DFT results

beta-brass (CuZn) [Pm-3m] was studied in PBE (remark: doubtful), where its average vF equals 13.44 10⁵ m/s. Within r²SCAN, strontium mercury fluoride (SrHgF3) [No. 161] is found to have an E_form of -2.8 eV per atom. Hg4 S1 Se1 Te2 [No. 8] was studied in PBE, where its volume equals 33 Å^3/atom. antifluorite lithium telluride [No. 225] (-4.5% uniaxial strain along [001]) was studied in PBEsol, where its minimum optical phonon frequency ω_min at the Γ point (imaginary modes negative) equals 262.3 cm-1, its average high-frequency dielectric constant equals 5.162, its long-wavelength refractive index n∞ averaged over polarisation directions equals 2.272 and its extraordinary minus ordinary refractive index equals -0.026. Within PET-OMat-S (machine-learned potential), Cr5FeSe3Te3 [P3m1] is found to have an E_form of -0.1 eV per atom. Within PBEsol, C1 Ge2 Sn1 Ta2 [No. 119] is found to have a mean density of states in a window of roughly ±0.2 eV centred on EF of 0.577 states/eV per atom. Pb3Ge5 [Pm] was studied in rev-vdW-DF2 (remark: doubtful: it includes the strain energy of another functional's geometry), where its E_form equals 0.3 eV per atom. Hf2ZrNbN4 [Cmmm] was studied in PBE, where its mean density of states in a window of roughly ±0.2 eV centred on EF equals 0.374 states/eV per atom. sodium cobalt nickel oxide (Na2CoNiO4) [No. 164] (+1.6% biaxial strain in the (0001) plane, other dimensions held) was studied in PBEsol, where its ⟨dNN⟩ equals 2.060 angstrom, its shortest O–neighbor distance in the first coordination shell equals 1.949 angstrom and its first-shell O bond distance (max.) equals 1.971 angstrom. the Ti-Ir-Au compound Ti6IrAu [No. 200] was studied in PBE (remark: doubtful: it includes the strain energy of another functional's geometry), where its E_form equals -0.5 eV per atom. In experiments on unstrained Ge1 Si1 Ta1 (phase not stated), the band gap is 0 eV (metallic, no gap). Within r²SCAN, Ge1 Si1 Ta1 [No. 107] (-2% uniaxial strain along [110]) is found to have a calculated bandgap energy of 0.0 eV. Ba1 Mo1 O8 P2 [No. 12] (+2% uniaxial strain along [001], other dimensions held) was studied in PBEsol, where its ⟨dNN⟩ equals 1.683 angstrom, its shortest Ba–neighbor distance in the first coordination shell equals 2.819 angstrom and its first-shell Ba bond distance (max.) equals 3.162 angstrom. Within r²SCAN, magnesium beryllium sulfide (MgBeS4) [No. 14] (remark: doubtful: it includes the strain energy of another functional's geometry) is found to have an E_form of -0.8 eV per atom. As measured, Ni (Fm-3m) has a bulk modulus of 188 GPa (fcc, 0 K). Within PBEsol, face-centered cubic nickel is found to have a bulk modulus K of 228 GPa. Within PBEsol, the Ni-W-Mo compound NiWMo2 [No. 35] (-0.8% uniaxial strain along [100]) is found to have a volume of 14 Å^3/atom. Within CHGNet 0.3.0 (machine-learned potential), B3 C3 Ce1 [No. 160] (+3% biaxial strain in the (0001) plane) (remark: doubtful: it relaxed to a cell whose proportions differ from the given one's by over 8%) is found to have a strain energy Es of 2.883 meV atom⁻¹ and a mean in-plane normal stress in the tension-positive convention of 1.461 GPa. Within PBEsol, tungsten rhenium oxide (WReO6) [No. 123] (remark: doubtful: it includes the strain energy of another functional's geometry) is found to have an E_form of -1.9 eV per atom. NiSe [F-43m] was studied in PET-OMat-S (machine-learned potential), where its Voigt–Reuss–Hill shear modulus equals 6.26 GPa, its VRH Young's modulus equals 18.34 GPa, its elastic stiffness c11 equals 90.41 GPa, its elastic stiffness c12 equals 83.82 GPa, its elastic stiffness c44 equals 9.60 GPa and its isotropic Poisson ratio (VRH) equals 0.465. CsKMgSe2 [P-4m2] (at 3 GPa) was studied in LDA, where its CBM effective mass equals 0.37 m_e. Within PBEsol, Mn2 S1 Se1 [No. 187] is found to have a volume of 16 Å^3/atom. the Co-Rh compound Co3Rh [No. 187] was studied in PBE, where its magnetic moment per atom equals 1.4 μB per atom. When unstrained SrTe (Fm-3m) is measured, the smallest direct gap is 3.6 eV (optical spectroscopy). rock-salt strontium telluride (-3.6% biaxial strain in the (111) plane) was studied in PBE0, where its calculated Eg^dir equals 3.632 eV. Within PET-OMat-S (machine-learned potential), Al3 As2 Sb1 [No. 156] is found to have an elastic stiffness c44 of 30.28 GPa. Within rigid-ion Morse (force field), magnesium cobalt oxide (MgCo3O4) [No. 8] is found to have a minimum optical phonon frequency ω_min at the Γ point (imaginary modes negative) of 114.3 cm-1.